C2 Nb1 Ta2 [C2/c] was studied in DFT (r2SCAN), where its bulk modulus equals 255 GPa.
Measurements on N1 Ta2 (P-31m) find a formation enthalpy of -270.7 kJ/mol, or -0.9352 eV/atom (298.15 K, combustion bomb calorimetry). Within DFT (r2SCAN), N1 Ta2 [P-31m] is found to have a formation energy per atom of -1.0 eV atom⁻¹.
Cr1 Ge1 O6 Sb1 [P42nm] was studied in r²SCAN+U, where its formation energy per atom equals -2.0 eV atom⁻¹.
Ca2 Ir2 Si1 [C2/c] was studied in DFT (r2SCAN), where its net magnetic moment μ equals 0.0 μB per atom.
Within DFT (r2SCAN), Ge1 Mn5 [Cmmm] (remark: the magnetic order is undecided) is found to have a net magnetic moment μ of 0.4 μB per atom.
Within r²SCAN+DMFT at 600 K with a fixed double counting, paramagnetic, Ge1 Sb2 Ti4 [I4/mcm] is found to have a theoretical paramagnetic-phase band gap from dynamical mean-field theory of 0.0 eV, a DMFT quasiparticle mass enhancement m*/mb of 1.27, a coefficient of the T-linear electronic heat capacity per formula unit in DMFT of 18.1 mJ/(mol K²), a highest DMFT-calculated instantaneous local moment along the quantization axis of 1.63 μ_B and a largest screened local moment along one axis from paramagnetic DMFT of 0.25 μ_B.
Within r²SCAN+rVV10, cubic K2TeCl6 [Fm-3m] is found to have a formation energy per atom of -1.5 eV atom⁻¹.
V3MoO6 [R3] was studied in r²SCAN+U, where its shear modulus equals 62.3 GPa and its E equals 170 GPa.
Within HSE06, with r²SCAN's spin-orbit correction, Ag2Ga2Se3S [C2] is found to have a theoretical absorber band gap in the cell of 1.56 eV.
Within DFT (r2SCAN), half-Heusler YNiBi is found to have a shear modulus of 55 GPa and an E of 136 GPa.
The (010) surface plane of Al1 Mn5 [Cmmm] was studied in DFT (r2SCAN), where its surface energy σ equals 1.9 J/m2.
K2Cu(CO3)2 [Fdd2] was studied in hybrid DFT (HSE06), where its theoretical energy band gap equals 3.9 eV.
Within r²SCAN+rVV10, c-Na3PSe4 is found to have a shear modulus of 7 GPa and an E of 20 GPa.
Within DFT (r2SCAN), the (213) surface of Zr2Zn [I4/mmm] is found to have a work function φ of 3.8 eV.
Within DFT (r2SCAN), the (010) surface plane of O4 Sc1 Y1 [Cm] is found to have a surface energy σ of 1.4 J/m2.
Within DFT (r2SCAN), Mg1 O3 Se1 [Pnma] is found to have a volume of 11 A^3/atom.